* antifluorite magnesium stannide (space group Fm-3m): PBE mean atomic volume 26.3 Å^3/atom [experiment: volume 25.73 Å³/atom (diffraction)]
* Mg2Zn2HF7 (space group Cm): PBE average nearest-neighbor distance around F (CN = 3) 2.051 Å, average nearest-neighbor distance around H (CN = 3) 1.955 Å
* YNaOS (11-20) surface (space group P3m1), 8.5 Å thin film: LDA (remark: doubtful: it includes the strain energy of another functional's geometry) surface formation energy 0.48 J/m²
* AlBN2 (space group R3m), (11-20) surface, 5.7 Å film: SevenNet-0 (machine-learned potential) surface formation energy 0.61 J/m²
* Zr3VN4 (space group P4/mmm), Pb dopant on a vanadium site, substitution level 1/4: LDA (remark: doubtful) total spin moment per cell 1.484 μ_B
* AuAlTe2 (space group P3m1): PBEsol cell parameter a 4.428 Å, c-axis length 7.122 Å, mass per unit volume 6.581 g/cc, average nearest-neighbor distance ⟨dNN⟩ 2.643 Å, shortest interatomic contact 2.582 Å
* Ga3Al2AsSb4 (space group Imm2), neutral Ga-on-Al antisite (next to 2 As and 2 Sb), 50-atom cell: HSE06 calculated widest band gap in the vicinity of the Fermi level 1.066 eV, calculated energy separation between the highest filled and lowest empty states 1.066 eV
* lonsdaleite (C) (space group P63/mmc), P substituting for C, 1 in 48: PBEsol cell parameter a 2.519 Å, c-axis length 4.201 Å, ⟨d⟩ from the doped site to its 4 NNs 1.712 Å, volume change per atom 2.604 %